First-principles data

Sr2Se3 in P-1 was studied in r²SCAN+rVV10, where its total magnetic moment per atom equals 0.00 μB per atom.

Ir3Si (101) in I4/mcm was studied in r2SCAN, where its work function equals 5.09 eV.

AlSI in P2_1/m was studied in diffusion Monte Carlo on cohesion (with LDA's fixed nodes), where its DMC atomization energy per atom equals 3.67 eV/atom.

Ba5Sb3H in I4/mcm was studied in r2SCAN, where its volume equals 38.6 Å³/atom.

InGeSe3 in R-3 was studied in GW (G₀W₀@HSE06), where its computed E_gap equals 1.74 eV.

Y3FeAl3Si2 in P-62m was studied in PBEsol, where its G equals 75.5 GPa and its Young's modulus of elasticity equals 181 GPa.

Within r2SCAN, HfMnFe4 in F-43m is found to have a formation energy per atom of -0.13 eV/atom.

When MgMoO4 (C2/m) is measured, the formation enthalpy is -329.9 kcal/mol, or -2.384 eV/atom (298 K). β-magnesium molybdate was studied in r2SCAN, where its formation energy per atom equals -2.49 eV/atom.

CaY2Te4 in P2/m was studied in r2SCAN, where its volume equals 34.9 Å³/atom.

CaSO4 (calcium sulfate) in I4_1/a was studied in r2SCAN, where its total magnetic moment per atom equals 0.00 μB per atom.

Within r2SCAN, the (110) surface of ThAu2Cd in Fm-3m is found to have a work function of 3.68 eV.

Within HSE06, Cs2CoPd2S4 in Fmmm is found to have a formation energy per atom of -0.91 eV/atom.

Ca3V2O7 in P2_1 was studied in r²SCAN+U (remark: the magnetic order is undecided), where its total magnetic moment per atom equals 0.17 μB per atom.

Sm3Mn4Sn4 in Immm was studied in r2SCAN, where its formation energy per atom equals -0.54 eV/atom.

As measured, RuO2 (P42/mnm) has a volume of 10.46 Å³/atom (diffraction). Within r2SCAN, rutile-type ruthenium dioxide is found to have a volume of 10.5 Å³/atom.

Ruddlesden–Popper Ba3Sn2O7 was studied in AFQMC on cohesion (with the RPA's size correction), where its E_coh (AFQMC) equals 5.209 eV/atom and its relative correlation contribution to the cohesive energy equals 40 %.

When Ga2O3 (β, C2/m) is measured, the bulk modulus is 202 GPa. Ga2O3 (gallium oxide) in Cc was studied in r2SCAN, where its bulk modulus K equals 57 GPa.

TaRhGe in Pnma was studied in r2SCAN, where its density equals 12.95 g/cm3, its energy above the convex hull of competing phases equals 27 meV atom⁻¹, its cohesive energy of the solid equals 6.35 eV/atom and its density of states at the Fermi level equals 0.17 per eV per atom.

Pd4SnSi in Pmc21 was studied in r²SCAN+rVV10, where its density equals 10.09 g/cm3, its energy above the convex hull of competing phases equals 58 meV atom⁻¹, its cohesive energy of the solid equals 4.94 eV/atom and its density of states at the Fermi level equals 0.19 per eV per atom.

K2WSe4 (potassium tetraselenotungstate) in Pnma was studied in r²SCAN+rVV10, where its density equals 4.45 g/cm3, its energy above the convex hull of competing phases equals -48 meV atom⁻¹ and its cohesive energy of the solid equals 3.95 eV/atom.

Within r2SCAN, Sc4NiAg3 in P4/mmm is found to have a G of 34 GPa and a Young's modulus of elasticity of 90 GPa.

KGe3As3 (001) in Pnma was studied in r2SCAN, where its surface energy γ equals 0.27 J m⁻².

NaCl-type strontium telluride was studied in diffusion Monte Carlo on cohesion (with LDA's fixed nodes, against r²SCAN+rVV10), where its DMC correction to the cohesive energy equals -0.15 eV/atom.

Within r2SCAN, ZrMn6Sn6 in P6/mmm is found to have a bulk modulus K of 69 GPa.

Within r2SCAN, HfTaRe in Imma is found to have a volume of 18.4 Å³/atom.

BaMgO2 in P3121 was studied in r2SCAN, where its volume equals 17.0 Å³/atom.

Within AFQMC on cohesion (against r²SCAN), chalcopyrite cadmium tin phosphide is found to have a ΔE_coh (AFQMC − DFT) of 0.11 eV/atom.

Within r2SCAN, ZnZrF6 (zinc hexafluorozirconate) in Fm-3m is found to have a total magnetic moment per atom of 0.00 μB per atom.

The (331) surface of ScNi2 in Fd-3m (no spin) was studied in r2SCAN, where its work function equals 3.65 eV.

In experiments on HfO2 (P21/c), the volume is 11.53 Å³/atom (diffraction). HfO2 (hafnium oxide) in P4_2/nmc was studied in r2SCAN, where its volume equals 11.1 Å³/atom.

In the lab, MnPdGe (P-62m) shows a volume of 15.17 Å³/atom (diffraction). Within r2SCAN, MnPdGe in P-62m is found to have a volume of 15.5 Å³/atom.

Within r2SCAN, Mn2VAl in Fm-3m is found to have a bulk modulus K of 106 GPa.